## monoclinic CoCs2Se2O6 (space group C2/m)
DFT-r2SCAN results
theoretical gap between occupied and unoccupied bands at the sampled k-points (may overestimate the band gap, reported as 0 below 0.1 eV): 1.84 eV

## hexagonal TiSi (titanium silicide) (space group P63/mmc)
DFT-PBE results
V/N: 17.0 Å^3/atom

## orthorhombic Zr2Hf2CN3 (space group Imm2), -2% (010) biaxial strain
DFT-PBEsol results
cell parameter a: 4.457 Å
length of lattice vector b: 4.585 Å
unit cell dimension c: 8.942 Å
density: 10.79 g/cm³
mean nearest-neighbour distance: 2.210 Å
shortest C nearest-neighbour distance: 2.192 Å

## tetragonal In2GaAl3P6 (indium gallium aluminum phosphide) (space group P-4m2), -2% (110) biaxial strain
optB88-vdW results
remark: doubtful
electron effective mass m*: 0.31 mₑ

## rhombohedral AlLaO3 (space group R-3c), +2% (11-20) biaxial strain
HSE06@PBE results
theoretical smallest direct gap: 5.254 eV
experiment: unstrained AlLaO3 (R-3c): band gap = 5.6 eV (single crystal, optical measurement)

## CdCl2 (cadmium chloride), isolated sheet, +2% in-plane uniaxial strain perpendicular to the shortest lattice vector
DFT-PBE results
remark: without LO-TO splitting
maximum zone-center phonon frequency (no LO-TO splitting): 221 cm-1

## orthorhombic Re3B (rhenium boride) (space group Cmcm), P = 9 GPa
DFT-r2SCAN results
density of states N(E) averaged over approximately EF ± 0.2 eV: 0.514 states/eV per atom

## tetragonal SrLaInO4 (strontium lanthanum indium oxide) (space group I4mm)
revPBE results
remark: doubtful: it includes the strain energy of another functional's geometry
ΔEf: -2.34 eV atom⁻¹

## tetragonal SrCaTi2O6 (strontium calcium titanium oxide) (space group P4mm), +2.4% (001) biaxial strain
DFT-PBEsol results
electron effective mass m*: 0.58 mₑ

## monoclinic Ba2BiPbO6 (barium bismuth lead oxide) (space group C2/m)
DFT-r2SCAN results
ΔEf: -1.96 eV atom⁻¹

## trigonal ScGaSb2 (scandium gallium antimonide) (space group P3m1)
optB88-vdW results
electron effective mass m*: 0.06 mₑ

## cubic Ag2O
DFT-PBEsol results
remark: without LO-TO splitting
maximum zone-center phonon frequency (no LO-TO splitting): 565 cm-1
experiment: highest zone-centre phonon = 540 cm⁻¹ (powder, 300 K, far-infrared absorption)